{"formula": "cubic MgMo2O4", "sg": "Fd-3m", "xc": "Meep, on r2SCAN+U with the gap of HSE06", "365 nm extinction ratio as a wire-grid polarizer [dB]": 3.3, "transmittance of the wire-grid polariser at a wavelength of 365 nm [%]": 90}
{"formula": "rhombohedral CsTe2O6", "sg": "R-3m", "xc": "HSE06", "computed band gap [eV]": 1.5, "observed": "band gap 1.36 eV (powder, diffuse reflectance)"}
{"formula": "Sr5Ta4O15", "sg": "P-3m1", "case": "(10-13) surface", "xc": "r2SCAN", "γ_surf [J/m2]": 1.1}
{"formula": "monoclinic CuAlTeS", "sg": "Cc", "xc": "Boltzmann equation in r2SCAN+rVV10", "coherence fraction κC/(κP + κC) at 300 K from r2SCAN BTE calculations [%]": 1.02, "ratio of κL in the most conductive direction to that in the least conductive at 300 K (Boltzmann transport, r²SCAN)": 1.28, "κ_lat along the lowest-conductivity axis (T = 300 K, BTE, r²SCAN) [W m-1 K-1]": 6.75, "average phonon linewidth-to-frequency ratio at 300 K from the Boltzmann transport equation with r2SCAN [%]": 2.03, "mean κ_lat at T = 300 K obtained by solving the phonon Boltzmann equation with r2SCAN force constants [W m-1 K-1]": 7.59}
{"formula": "tetragonal Pt5GaP", "sg": "P4/mmm", "xc": "r2SCAN", "density ρ [g/cm3]": 16.94, "decomposition energy ΔEd (compound minus competing phases) [meV/atom]": -15, "E_coh per atom [eV/atom]": 5.43, "density of states at the Fermi energy [per eV per atom]": 0.14}
{"formula": "SrYScTe4", "sg": "P2/m", "case": "(111) surface", "xc": "r2SCAN", "ionisation energy [eV]": 5.1}
{"formula": "wurtzite-derived Mg2PN3", "xc": "r2SCAN", "density ρ [g/cm3]": 3.12, "decomposition energy ΔEd (compound minus competing phases) [meV/atom]": -244, "E_coh per atom [eV/atom]": 4.65}
{"formula": "orthorhombic InAl4As5", "sg": "Imm2", "xc": "r2SCAN+rVV10", "largest eigenvalue of κ_lat (r2SCAN, phonon BTE, T = 300 K) [W m-1 K-1]": 33.15}